Calculated properties

In experiments on In0.5Ga0.5N (alloy, wurtzite, P63mc), the band gap is 1.75 eV (film, 295 K, optical absorption). When a (10-10)-oriented surface of rhombohedral InGaN₂ [R-3m, no. 166] (d_slab = 5.4 Å) is calculated with HSE06, the computed smallest direct gap is 0.288 eV. We ran HSE06@PBE on a (010)-oriented surface of monoclinic Al₃GaPAs₃ [Cm, no. 8] (d_slab = 10.0 Å) and found that its computed smallest direct gap is 1.879 eV. Experimentally, CdI2 (P63mc) has a smallest direct gap of 3.8 eV (at an unstated temperature, by optical reflectivity, on a single crystal). When a 2D sheet of 2H-CdI₂ [P-3m1, no. 164] (4-layer stack) is calculated with HSE06@PBE, the computed smallest direct gap is 3.350 eV. When a 2D sheet of rhombohedral GaInSe₂ [R3m, no. 160] (4-layer stack) is calculated with r2SCAN, the computed smallest direct gap is 0.877 eV. Measurements on TeO2 (P43212) find a smallest direct gap of 3.79 eV (alpha-TeO2 (paratellurite), powder, diffuse reflectance spectroscopy). When TeO2 [P43212] is calculated with PBEsol, the computed smallest direct gap is 2.930 eV. We ran r2SCAN on a (100)-oriented surface of tetragonal AlNaSi [P4/nmm, no. 129] (d_slab = 16.4 Å) (remark: doubtful: the gap is so narrow that the bands may be crossed or inverted) and found that its computed smallest direct gap is 0.126 eV. We ran PBEsol on a sheet of Si3H and found that its computed smallest direct gap is 1.769 eV. We ran HSEsol on trigonal AlBiS₃ [P3m1, no. 156] and found that its computed smallest direct gap is 2.315 eV. As measured, AlN (F-43m) has a smallest direct gap of 5.93 eV (film, spectroscopic ellipsometry). We ran HSE06@PBE on a (110)-oriented surface of cubic AlN [F-43m, no. 216] (d_slab = 7.7 Å) and found that its computed smallest direct gap is 3.984 eV. When bulk ZnS (F-43m) is measured, the band gap is 3.7 eV (295 K, optical transmission). We ran PBEsol+U on a (110)-oriented surface of sphalerite (ZnS) (d_slab = 9.5 Å) and found that its computed smallest direct gap is 2.782 eV. In experiments on MgTe (P63mc), the band gap is 3.49 eV (β, wurtzite, direct). When wurtzite MgTe [P63mc] is calculated with GLLB-SC, the computed smallest direct gap is 4.571 eV. When the (0001) surface of β-Ge3N4 [P63/m] (4.7 Å film) is calculated with HSE06@PBE, the computed smallest direct gap is 1.375 eV.